Simulation summary

| Formula | Symmetry | Case | expt. | Theory | Remark | Mean atomic volume [Å^3/atom] |
|---|---|---|---|---|---|---|
| ordered AgAlS$_{1.5}$Te$_{0.5}$ | C2 | uniaxial strain ε = +1.6% along [001] | - | DFT (r2SCAN) | - | 23.3 |
| RbIn$_2$TlSe$_4$ | P-6m2 | - | - | rMS-RPBEl | - | 29.0 |
| TiZn$_2$Al$_5$ | C2/m | +1% (010) biaxial strain | - | DFT (r2SCAN) | - | 16.1 |
| MgSn$_2$As$_2$ | Cmc2$_1$ | - | - | PET-MAD-S 1.6 (machine-learned potential) | - | 24.9 |
| La$_6$CoSn$_2$ | P-62m | +1.5% (0001) biaxial strain | - | DFT (r2SCAN) | - | 31.3 |
| Hf$_2$Sn$_3$S$_2$Se$_8$ | P3m1 | - | - | PET-MAD-S 1.6+D3(BJ) (machine-learned potential) | - | 25.2 |
| Ti$_4$FeAl$_5$ | P4/mmm | - | - | PET-OMat-S (machine-learned potential) | - | 15.4 |
| Cu$_2$CoO$_3$ | Pmmn | - | volume 9.98 Å³/atom (diffraction) | DFT (PBEsol) | doubtful | 10.1 |
| RuCuZn$_2$ | P4/mmm | - | - | DFT (PBEsol) | - | 12.8 |
| iron disilicide | Fm-3m | - | FeSi2 (P4/mmm): volume 12.47 Å³/atom (diffraction) | DFT (PBEsol) | - | 12.7 |
| YSc$_7$N$_8$ | R-3m | - | - | DFT (r2SCAN) | - | 11.9 |
| AgCuZn$_4$ | C2/m | -3% (100) biaxial strain | - | r2SCAN+D3(BJ) | - | 13.4 |
| SrAg$_2$Si$_2$ | I4/mmm | +2% (001) biaxial strain | unstrained SrAg2Si2 (I4/mmm): volume 20.11 Å³/atom (diffraction) | optB88-vdW | - | 21.2 |
| B2 strontium monosulfide | - | pressure: 4.5 GPa | SrS (Fm-3m) at ambient pressure: volume 27.14 Å³/atom (diffraction) | DFT (r2SCAN) | - | 22.7 |
| Mo2ReS4Se2 | Cm | at 1 GPa | - | rev-vdW-DF2 | - | 18.2 |
| Cd$_3$SbI$_3$ | Pm | - | - | DFT (PBEsol) | - | 40.2 |
| Sc$_6$Al$_2$O | Fm-3m | - | - | vdW-DF2 | - | 19.8 |
| MgGa$_2$SSe$_3$ | P1 | uniaxial strain ε = -1% along [001] | - | PBEsol+D3 | - | 23.4 |
| aluminium tetraoxycarbide | Cmc2$_1$ | - | volume 12.46 Å³/atom (diffraction) | DFT (r2SCAN) | - | 12.4 |
| Hf$_4$Mn | I4/m | - | - | HISS | - | 20.2 |
| Na$_2$LaYSe$_4$ | P2/m | - | - | DFT (PBEsol) | - | 26.3 |
| C7H6N2 | P21 | at 0.5 GPa | C7H6N2 (P21) at ambient pressure: volume 9.55 Å³/atom (110 K, diffraction) | PET-OMAD-S+D3(BJ) (machine-learned potential) | - | 8.6 |
| ZnIn2SnSb4 | Fmm2 | - | - | SOGGA | - | 32.5 |
| LiCd$_2$AlSe$_4$ | I-4 | - | - | PET-MAD-S 1.6 (machine-learned potential) | - | 25.6 |
| Mg$_2$Ga$_2$S$_5$ | P-3m1 | +2% (0001) biaxial strain | - | PET-OMat-S+D3(BJ) (machine-learned potential) | - | 20.5 |
| W$_2$B$_3$ | Imm2 | -0.5% (100) biaxial strain | - | SevenNet-0 (machine-learned potential) | - | 9.9 |
| AgGaTe2 | I-42d | - | volume 29.51 Å³/atom (diffraction) | DFT (PBEsol) | - | 29.8 |
| C$_4$H$_{12}$I$_4$N$_2$ | P-1 | - | volume 14.74 Å³/atom (295 K, diffraction) | DFT (r2SCAN) | - | 15.1 |
| FePtAl$_2$ | P4/mmm | - | - | SevenNet-0 (machine-learned potential) | - | 13.0 |
| NbAgGe$_2$ | P4/nmm | - | - | LAK | - | 17.7 |
| C$_{22}$H$_{12}$Te$_4$ | P-1 | - | - | r2SCAN+rVV10+SOC | - | 12.7 |
| Pb2Hg3SSe4 | R3m | - | - | DFT (r2SCAN) | doubtful: the cells may differ in a second way, such as a distortion that only some of them made, so their differences needn't come from the stated change | 29.5 |